crystal; space group; system; observed; method; remark; result
ordered Hf1.5Zr1.5N2O3; Cm; -; -; PET-MAD-S 1.6 (machine-learned potential); -; atomic volume 14.1 A^3/atom
BiSbSTe2; R3m; (0001) biaxial strain, ε = -2.4%; -; LDA; -; harmonic mean of the directional hole effective masses 0.224 m₀
hcp zinc; P63/mmc; -; volume = 15.21 Å³/atom (diffraction); PBE+D3(BJ); -; atomic volume 14.5 A^3/atom
ZrV3C4; R-3m; -; -; PET-MAD-S 1.6 (machine-learned potential); without LO-TO splitting; highest phonon wavenumber at q = 0 (without LO–TO splitting) 752 cm-1